{"formula": "GaB3As4", "sg": "P-43m", "xc": "LDA", "energy of mixing from GaAs and BAs in the F-43m structure [meV/atom]": 183.4}
{"formula": "TiNbRu2", "sg": "P4/mmm", "xc": "PBEsol", "remark": "without LO-TO splitting", "highest zone-center phonon frequency [cm⁻¹]": 297}
{"formula": "Mg2SiO4", "sg": "Fd-3m", "case": "under an applied pressure of 5 GPa", "observed": "Mg2SiO4 (Fd-3m) at ambient pressure: highest zone-centre phonon = 834 cm⁻¹ (Raman)", "xc": "PBEsol", "remark": "without LO-TO splitting", "highest zone-center phonon frequency [cm⁻¹]": 834}
{"formula": "ordered InP0.5As0.5", "sg": "R-3m", "xc": "LDA", "density of states within about 0.2 eV of the Fermi level [states/eV per atom]": 0.522, "mean Fermi velocity [10⁵ m/s]": 7.361}
{"formula": "Al2BP3", "sg": "P3m1", "case": "ε_biax = -2.4% in the (0001) plane", "xc": "PBEsol", "lattice constant a [Å]": 3.547, "lattice constant c [Å]": 9.235, "density [g/cm³]": 2.602, "mean distance to the nearest neighbour [Å]": 2.147, "shortest distance from B to its first shell of neighbours [Å]": 1.966, "longest distance from B to its first shell of neighbours [Å]": 2.135}
{"formula": "ZrNbC2", "sg": "P4/mmm", "xc": "PBE", "remark": "doubtful", "energy of mixing from ZrC and NbC in the Fm-3m structure [meV/atom]": 8.444}
{"formula": "rock-salt BaSe", "sg": "Fm-3m", "case": "+0.75% biaxial strain in the (001) plane", "observed": "unstrained BaSe (NaCl structure, Fm-3m): smallest direct gap = 3.66 eV (2 K, at X)", "xc": "PBE0@PBE", "theoretical smallest direct gap [eV]": 3.689}
{"formula": "TiSiCN", "sg": "P4/mmm", "xc": "LDA", "density of states within about 0.2 eV of the Fermi level [states/eV per atom]": 0.327, "mean Fermi velocity [10⁵ m/s]": 6.772}
{"formula": "CoCuAl3", "sg": "P3m1", "xc": "r²SCAN", "density of states within about 0.2 eV of the Fermi level [states/eV per atom]": 0.248, "shear modulus (Hill average) [GPa]": 93.55, "Young's modulus (Hill average) [GPa]": 228.3, "elastic constant C11 [GPa]": 255.6, "elastic constant C12 [GPa]": 81.79, "elastic constant C13 [GPa]": 62.35}
{"formula": "VZr2N3", "sg": "I4/mmm", "xc": "r²SCAN", "remark": "not the ground state", "net magnetic moment [μB per atom]": 0.36}
{"formula": "AlN", "case": "ε_biax = +1% in the (0001) plane", "observed": "unstrained AlN (P63mc): thermal conductivity = 260 W/(m K) (ceramic, >99.8% purity); unstrained AlN (wurtzite, P63mc): thermal conductivity = 2.85 W/(cm K) (300 K, highest measured value)", "xc": "PBEsol", "lowest optical phonon at the zone centre (negative if imaginary) [cm⁻¹]": 237.3, "mean lattice thermal conductivity at 300 K [W/(m K)]": 281.2, "lattice thermal conductivity across the c axis at 300 K [W/(m K)]": 289.4, "lattice thermal conductivity along the c axis at 300 K [W/(m K)]": 264.8, "mean lattice thermal conductivity at 300 K with a single isotope of each element [W/(m K)]": 281.5}
{"formula": "ZnGa2", "sg": "Fm-3m", "xc": "PBE", "density of states within about 0.2 eV of the Fermi level [states/eV per atom]": 0.348}
{"formula": "ordered Li2Se0.5S0.5", "sg": "R-3m", "case": "1/1 superlattice", "xc": "PBE", "bulk modulus [GPa]": 37}
{"formula": "RuWN", "sg": "P4/nmm", "case": "same cell size and shape as ZrWN", "xc": "PBEsol", "resistivity times mean free path, ρλ (along c) [10⁻¹⁶ Ω m²]": 26.19}
{"formula": "CaGe", "sg": "Cmcm", "xc": "PBE", "volume [Å³ per atom]": 25.2}
{"formula": "zinc-blende AlP", "observed": "smallest direct gap = 3.6 eV (298 K, at zone centre)", "xc": "GW (G0W0 from PBE)", "theoretical smallest direct gap [eV]": 4.197}
{"formula": "zinc-blende BP", "sg": "F-43m", "observed": "volume = 11.68 Å³/atom (diffraction)", "xc": "PET-OMAD-S (machine-learned potential)", "volume [Å³ per atom]": 11.5}
{"formula": "rock-salt TaC", "case": "ε_biax = -0.5% in the (001) plane", "xc": "revPBE", "density of states within about 0.2 eV of the Fermi level [states/eV per atom]": 0.309, "mean Fermi velocity [10⁵ m/s]": 9.692, "energy relative to the unstrained cell [meV/atom]": 1.417, "mean in-plane stress, positive in tension [GPa]": -4.109}
{"formula": "NbIr", "sg": "Pmma", "observed": "NbIr (P4/mmm): volume = 15.66 Å³/atom (diffraction)", "xc": "PET-OMAD-S (machine-learned potential)", "volume [Å³ per atom]": 15.6}
{"formula": "AgCuAl", "sg": "P3m1", "xc": "PBEsol", "elastic Debye temperature [K]": 313.2}
{"formula": "VFe2In", "sg": "Fm-3m", "xc": "LDA", "remark": "doubtful: the average over energy may be far from the value at the Fermi level itself, and can even change the other way", "density of states within about 0.2 eV of the Fermi level [states/eV per atom]": 0.460}
{"formula": "L12 Au3Ag", "sg": "Pm-3m", "xc": "r²SCAN", "remark": "doubtful", "density of states within about 0.2 eV of the Fermi level [states/eV per atom]": 0.316}
{"formula": "CaAg", "sg": "P4/mmm", "xc": "PBEsol", "density of states within about 0.4 eV of the Fermi level [states/eV per atom]": 0.662, "highest zone-centre vibration of the computed cell [cm⁻¹]": 191.9}
{"formula": "K2PdBr4", "sg": "P4/mmm", "case": "[001] axis strained uniaxially by +3%", "observed": "unstrained K2PdBr4 (P4/mmm): volume = 33.79 Å³/atom (diffraction)", "xc": "LDA", "volume [Å³ per atom]": 30.8}